Calculated properties

When CaPbZrTiO6 in Pm is calculated with MACE-MPA-0 (machine-learned potential) (remark: doubtful: it relaxed to a cell whose proportions differ from the given one's by over 8%), the Hill shear modulus is 29.77 GPa, the Hill Young's modulus EH is 78.75 GPa and the maximum zone-centre vibrational frequency of the computational cell is 756.0 cm⁻¹.
When tetragonal Zn2SO in No. 115 is calculated with BLYP (remark: doubtful: the differences between the cells may be largely numerical noise or rounding), the Hill shear modulus is 32.10 GPa and the Hill Young's modulus EH is 85.40 GPa.
When cubic SrTiO3 in No. 221 is calculated with PBEsol, the Hill shear modulus is 117.6 GPa, the Hill Young's modulus EH is 291.3 GPa, the second-order elastic constant C11 is 350.1 GPa, the second-order elastic constant C12 is 103.7 GPa, the second-order elastic constant C44 is 114.0 GPa and the νH is 0.239. Experiment gives it a shear modulus of 112.8 GPa (pulse-echo ultrasonics at ambient conditions), a Young's modulus of 285 GPa, a C11 of 318 GPa (cubic, single crystal, 298 K), a C12 of 100.64 GPa (cubic, single crystal, 298 K), a C44 of 124 GPa (single crystal) and a Poisson's ratio of 0.24.
We ran PET-OMat-S (machine-learned potential) on rhombohedral scandium aluminum gallium sulfide Sc3AlGa4S12 in No. 146 and found that its Hill shear modulus is 17.39 GPa, its Hill Young's modulus EH is 48.19 GPa, its maximum zone-centre vibrational frequency of the computational cell is 367.4 cm⁻¹, its νH is 0.386, its longitudinal sound velocity vl (polycrystalline) is 5.197 km s⁻¹ and its transverse wave speed cT in a polycrystalline solid is 2.242 km s⁻¹.
When monoclinic zinc mercury cadmium telluride ZnHg3Cd4Te8 in No. 5 is calculated with Stillinger-Weber (force field), the Hill shear modulus is 17.97 GPa, the Hill Young's modulus EH is 47.44 GPa, the maximum zone-centre vibrational frequency of the computational cell is 247.9 cm⁻¹, the enthalpy of mixing ΔH_mix from the I-42d end members ZnCdTe2 and HgCdTe2 is 2.295 meV atom⁻¹, the νH is 0.320 and the longitudinal sound velocity vl (polycrystalline) is 3.185 km s⁻¹.
When orthorhombic titanium chromium nitride Ti2CrN3 in No. 71 is calculated with PET-OMat-S (machine-learned potential), the Hill shear modulus is 132.1 GPa, the Hill Young's modulus EH is 335.1 GPa, the νH is 0.268, the longitudinal sound velocity vl (polycrystalline) is 8.605 km s⁻¹, the transverse wave speed cT in a polycrystalline solid is 4.842 km s⁻¹ and the Debye temperature from elastic constants is 762.1 K.
We ran MACE-MPA-0 (machine-learned potential) on monoclinic Y2Lu2S5O in No. 5 and found that its Hill shear modulus is 26.67 GPa, its Hill Young's modulus EH is 71.54 GPa, its maximum zone-centre vibrational frequency of the computational cell is 388.0 cm⁻¹, its enthalpy of mixing ΔH_mix from the R32 end members YLuO3 and YLuS3 is 73.37 meV atom⁻¹, its νH is 0.341 and its longitudinal sound velocity vl (polycrystalline) is 4.616 km s⁻¹.
When trigonal Mg3Si2GeN6 in No. 157 is calculated with PBEsol, the Hill shear modulus is 78.54 GPa, the Hill Young's modulus EH is 200.9 GPa, the maximum zone-centre vibrational frequency of the computational cell is 1016 cm⁻¹ and the enthalpy of mixing ΔH_mix from the P3m1 end members MgGeN2 and MgSiN2 is -6.944 meV atom⁻¹.
We ran PBE on cubic Na4BrCl3 in No. 221 and found that its Hill shear modulus is 13.52 GPa, its Hill Young's modulus EH is 33.87 GPa, its maximum zone-centre vibrational frequency of the computational cell is 181.4 cm⁻¹, its enthalpy of mixing ΔH_mix from the Fm-3m end members NaCl and NaBr is 9.179 meV atom⁻¹, its νH is 0.252 and its longitudinal sound velocity vl (polycrystalline) is 4.128 km s⁻¹.
When triclinic Ge2SiCN4O2 in No. 1 is calculated with SevenNet-l3i5 (machine-learned potential), the Hill shear modulus is 78.44 GPa, the Hill Young's modulus EH is 188.9 GPa, the maximum zone-centre vibrational frequency of the computational cell is 1012 cm⁻¹ and the enthalpy of mixing ΔH_mix from the Cc end members GeSiN2O and GeCN2O is 28.38 meV atom⁻¹.
We ran PET-OMat-S+D3(BJ) (machine-learned potential) on triclinic Zn10S6Te3Se in No. 1 and found that its Hill shear modulus is 29.02 GPa, its Hill Young's modulus EH is 75.64 GPa, its maximum zone-centre vibrational frequency of the computational cell is 318.1 cm⁻¹ and its enthalpy of mixing ΔH_mix from the C2 end members Zn5S3Se2 and Zn5S3Te2 is 3.360 meV atom⁻¹.
When Ti2CoAl3 in Pmm2 is calculated with PET-OMat-S (machine-learned potential), the Hill shear modulus is 60.07 GPa, the Hill Young's modulus EH is 154.5 GPa and the νH is 0.286.
We ran WC on rock-salt PbSe and found that its Hill shear modulus is 28.70 GPa, its Hill Young's modulus EH is 72.92 GPa, its second-order elastic constant C11 is 135.1 GPa, its second-order elastic constant C12 is 11.83 GPa, its second-order elastic constant C44 is 16.23 GPa and its νH is 0.270. Experiment gives it a shear modulus of 25.3 GPa (rock salt, ultrasonic sound velocity), a Young's modulus of 66.9 GPa (clausthalite), a C11 of 124 GPa (cubic), a C12 of 19.3 GPa (300 K), a C44 of 15.91 GPa (298 K) and a Poisson's ratio of 0.27 (polycrystal).
We ran PET-OMat-S (machine-learned potential) on PbSnSTe in R3m and found that its Hill shear modulus is 12.50 GPa, its Hill Young's modulus EH is 33.41 GPa, its second-order elastic constant C11 is 62.29 GPa, its second-order elastic constant C12 is 29.32 GPa, its second-order elastic constant C13 is 25.61 GPa and its second-order elastic constant C33 is 35.79 GPa.
We ran PET-OMat-S (machine-learned potential) on CoNiAl2 in P21 and found that its Hill shear modulus is 70.70 GPa, its Hill Young's modulus EH is 183.9 GPa, its νH is 0.300, its longitudinal sound velocity vl (polycrystalline) is 6.513 km s⁻¹, its transverse wave speed cT in a polycrystalline solid is 3.478 km s⁻¹ and its Debye temperature from elastic constants is 502.6 K.
We ran SevenNet-0 (machine-learned potential) on trigonal bismuth yttrium lutetium oxide Bi3Y2LuO9 in No. 157 and found that its Hill shear modulus is 31.46 GPa, its Hill Young's modulus EH is 86.76 GPa, its maximum zone-centre vibrational frequency of the computational cell is 497.0 cm⁻¹, its enthalpy of mixing ΔH_mix from the P3m1 end members BiYO3 and BiLuO3 is 0.237 meV atom⁻¹, its νH is 0.379 and its longitudinal sound velocity vl (polycrystalline) is 4.357 km s⁻¹.
When orthorhombic potassium rubidium nickel oxide K3RbNi2O4 in No. 38 is calculated with PBE, the Hill shear modulus is 13.46 GPa, the Hill Young's modulus EH is 34.52 GPa, the maximum zone-centre vibrational frequency of the computational cell is 810.9 cm⁻¹, the maximum local spin moment is 1.184 μB, the enthalpy of mixing ΔH_mix from the I4/mmm end members Rb2NiO2 and K2NiO2 is 5.802 meV atom⁻¹ and the νH is 0.283.
When BiSb3I12 in R3 is calculated with PET-OMat-S+D3(BJ) (machine-learned potential), the Hill shear modulus is 7.25 GPa, the Hill Young's modulus EH is 17.91 GPa, the maximum zone-centre vibrational frequency of the computational cell is 172.9 cm⁻¹ and the enthalpy of mixing ΔH_mix from the R-3 end members BiI3 and SbI3 is 0.470 meV atom⁻¹.
When tetragonal Hf2CN in No. 123 is calculated with PBE, the Hill shear modulus is 197.3 GPa, the Hill Young's modulus EH is 470.8 GPa, the νH is 0.193, the longitudinal sound velocity vl (polycrystalline) is 6.295 km s⁻¹, the transverse wave speed cT in a polycrystalline solid is 3.882 km s⁻¹ and the Debye temperature from elastic constants is 554.7 K.
When cubic rubidium potassium zinc fluoride RbKZn2F6 in No. 225 is calculated with PET-MAD-S 1.6 (machine-learned potential), the Hill shear modulus is 39.65 GPa, the Hill Young's modulus EH is 102.6 GPa, the maximum zone-centre vibrational frequency of the computational cell is 524.7 cm⁻¹, the enthalpy of mixing ΔH_mix from the Pm-3m end members KZnF3 and RbZnF3 is 1.964 meV atom⁻¹, the νH is 0.293 and the longitudinal sound velocity vl (polycrystalline) is 5.469 km s⁻¹.
We ran PW91 on cubic Sn4GeC3 in No. 215 and found that its Hill shear modulus is 52.74 GPa, its Hill Young's modulus EH is 132.7 GPa, its maximum zone-centre vibrational frequency of the computational cell is 501.1 cm⁻¹ and its enthalpy of mixing ΔH_mix from the F-43m end members SnGe and SnC is 217.7 meV atom⁻¹.
We ran PBEsol on orthorhombic In3GaAs2Sb2 in No. 25 (remark: doubtful) and found that its Hill shear modulus is 24.36 GPa, its Hill Young's modulus EH is 62.90 GPa, its νH is 0.291, its HV (empirical estimate) is 3.678 GPa, its longitudinal sound velocity vl (polycrystalline) is 3.838 km s⁻¹ and its transverse wave speed cT in a polycrystalline solid is 2.083 km s⁻¹.
We ran MACE-MPA-0 (machine-learned potential) on monoclinic scandium aluminum gallium nitride Sc3AlGa2N6 in No. 12 and found that its Hill shear modulus is 108.0 GPa, its Hill Young's modulus EH is 269.2 GPa, its maximum zone-centre vibrational frequency of the computational cell is 573.2 cm⁻¹ and its enthalpy of mixing ΔH_mix from the P4/mmm end members ScAlN2 and ScGaN2 is -4.261 meV atom⁻¹.
When rhombohedral lithium tantalum niobium oxide Li4Ta3NbO12 in No. 146 is calculated with SevenNet-l3i5+D3(BJ) (machine-learned potential), the Hill shear modulus is 64.82 GPa, the Hill Young's modulus EH is 165.2 GPa, the maximum zone-centre vibrational frequency of the computational cell is 898.4 cm⁻¹, the enthalpy of mixing ΔH_mix from the R3c end members LiNbO3 and LiTaO3 is 1.538 meV atom⁻¹, the νH is 0.275 and the longitudinal sound velocity vl (polycrystalline) is 5.596 km s⁻¹.
When LaY5Nb2O14 in C2/m is calculated with SevenNet-0 (machine-learned potential), the Hill shear modulus is 69.44 GPa, the Hill Young's modulus EH is 176.9 GPa and the maximum zone-centre vibrational frequency of the computational cell is 821.4 cm⁻¹.
When hexagonal Ti2SiGe in No. 187 is calculated with PET-OMat-S (machine-learned potential), the Hill shear modulus is 36.56 GPa, the Hill Young's modulus EH is 97.65 GPa, the second-order elastic constant C11 is 106.9 GPa, the second-order elastic constant C12 is 77.74 GPa, the second-order elastic constant C13 is 106.0 GPa and the second-order elastic constant C33 is 181.9 GPa.
When monoclinic Ba4Cl3F5 in No. 6 is calculated with PBEsol, the Hill shear modulus is 8.30 GPa, the Hill Young's modulus EH is 23.17 GPa, the maximum zone-centre vibrational frequency of the computational cell is 317.6 cm⁻¹, the νH is 0.395, the longitudinal sound velocity vl (polycrystalline) is 3.259 km s⁻¹ and the transverse wave speed cT in a polycrystalline solid is 1.357 km s⁻¹.
We ran MACE-MPA-0 (machine-learned potential) on Sc3Hf2ZrFeTe2 in Amm2 and found that its Hill shear modulus is 37.47 GPa, its Hill Young's modulus EH is 97.22 GPa, its maximum zone-centre vibrational frequency of the computational cell is 199.1 cm⁻¹, its enthalpy of mixing ΔH_mix from the Amm2 end members Sc3Zr3FeTe2 and Sc3Hf3FeTe2 is -20.15 meV atom⁻¹, its νH is 0.297 and its longitudinal sound velocity vl (polycrystalline) is 4.109 km s⁻¹.
We ran PBEsol on Hg4S2TeSe in Pm (remark: doubtful) and found that its Hill shear modulus is 12.68 GPa, its Hill Young's modulus EH is 35.13 GPa, its νH is 0.385, its longitudinal sound velocity vl (polycrystalline) is 2.948 km s⁻¹, its transverse wave speed cT in a polycrystalline solid is 1.274 km s⁻¹ and its Debye temperature from elastic constants is 140.3 K.
We ran Stillinger-Weber (force field) on Hg4Zn6Te5SSe4 in Pm and found that its Hill shear modulus is 20.57 GPa, its Hill Young's modulus EH is 55.30 GPa, its maximum zone-centre vibrational frequency of the computational cell is 403.4 cm⁻¹ and its enthalpy of mixing ΔH_mix from the R3m end members Hg2Zn3S3Se2 and Hg2Zn3Te3Se2 is 4.058 meV atom⁻¹.
We ran PBE on trigonal GaAlNP in No. 156 (remark: doubtful) and found that its Hill shear modulus is 52.65 GPa, its Hill Young's modulus EH is 134.6 GPa, its second-order elastic constant C11 is 157.3 GPa, its second-order elastic constant C12 is 71.80 GPa, its second-order elastic constant C13 is 53.16 GPa and its second-order elastic constant C33 is 250.2 GPa.
When rhombohedral magnesium zinc tin oxide MgZnSn2O6 in No. 146 is calculated with SevenNet-l3i5 (machine-learned potential), the Hill shear modulus is 56.51 GPa, the Hill Young's modulus EH is 149.6 GPa, the second-order elastic constant C11 is 264.7 GPa, the second-order elastic constant C12 is 122.9 GPa, the second-order elastic constant C13 is 79.14 GPa and the second-order elastic constant C33 is 202.5 GPa.